DFT results

* zirconium tungstate (P213): PBE0 cell volume per atom 17.7 Å³/atom [experimental value: volume = 17.44 Å³/atom (diffraction)]
* L12 NbRh3: LAK cell volume per atom 15.1 Å³/atom [experimental value: volume = 14.43 Å³/atom (diffraction)]
* sulvanite copper niobium sulfide, on the r2SCAN structure: r²SCAN0 theoretical smallest direct gap 3.97 eV
* uvarovite (Ca3Cr2Si3O12): r²SCANh spin moment at the Cr site 2.46 μ_B